monoclinic Cu2AuIn4 (space group C2/m); AM05 (remark: doubtful: it includes the strain energy of another functional's geometry); heat of formation -0.1 eV atom⁻¹
laitakarite (Bi4Se3) (space group R-3m), -2.4% uniaxial strain along [0001]; r2SCAN+D3(BJ); volume per atom 30 Å³ per atom [experiment: unstrained Bi4Se3 (R-3m): volume 30.08 Å³/atom (diffraction)]
monoclinic C10H2Cl2O2S2 (space group P21/c), at 6 GPa; rVV10; volume per atom 11 Å³ per atom [experiment: C10H2Cl2O2S2 (P21/c) at ambient pressure: volume 14.55 Å³/atom (100 K, diffraction)]
rhombohedral LaFBr2 (space group R3m); SCAN+rVV10; volume per atom 27 Å³ per atom
monoclinic Ba3Cu6SiGe2 (space group C2/m), +2.25% biaxial strain in the (001) plane; SOGGA11; DOS within ~0.4 eV of E_F 0.404 states/eV per atom
trigonal NbW3Se5Te3 (space group P3m1), -1.5% uniaxial strain along [0001]; r2SCAN+rVV10; lattice parameter a 3.428 angstrom; unit-cell parameter c 26.55 angstrom; theoretical density 8.741 g/cm^3; average nearest-neighbour interatomic distance 2.598 angstrom; shortest Se–neighbor distance in the first coordination shell 2.544 angstrom; longest Se–neighbour distance in the first coordination sphere 2.567 angstrom
monoclinic Cu4Sn2SeSTe4 (space group Cm); HSE06; DOS within ~0.4 eV of E_F 0.102 states/eV per atom
18R-SnSe2 (space group R-3m), at 2 GPa; vdW-DF2; volume per atom 28 Å³ per atom [experiment: SnSe2 (P-3m1) at ambient pressure: volume 25.73 Å³/atom (diffraction)]
orthorhombic K2MgI4 (space group Cmmm); r2SCAN; volume per atom 46 Å³ per atom
hexagonal Cr2InC (space group P63/mmc); PET-OMat-S (machine-learned potential) (remark: without LO-TO splitting); ω_max(Γ) 634 cm^-1
HfTiGe2O8 (space group C2/m), on the lattice of HfSnGe2O8; PBEsol; calculated VBM–CBM gap 1.2 eV
hexagonal TaSn2 (space group P6422); r2SCAN+D3(BJ)-ATM; DOS within ~0.2 eV of E_F 0.477 states/eV per atom; ΔE relative to Fddd 108.1 meV atom⁻¹
monoclinic ordered Al0.5Ga0.5S (space group Cm); HSE06+D3; calculated min. direct gap 2.915 eV; directionally averaged hole effective mass (harmonic mean) 0.652 m0
alpha-perfluoromethane (space group C2/c); vdW-DF-C09; electron band mass 3.31 m0
tetragonal LaLuAl2O6 (space group P4/mmm), at 6 GPa; HSE06; calculated min. direct gap 5.250 eV; directionally averaged hole effective mass (harmonic mean) 0.803 m0
La2DyAg (space group I4/mmm); PBEsol; theoretical density 7.816 g/cm^3; average nearest-neighbour interatomic distance 3.240 angstrom; lattice parameter a 5.217 angstrom; unit-cell parameter c 17.12 angstrom; mean Dy-site bond distance (CN = 4) 3.100 angstrom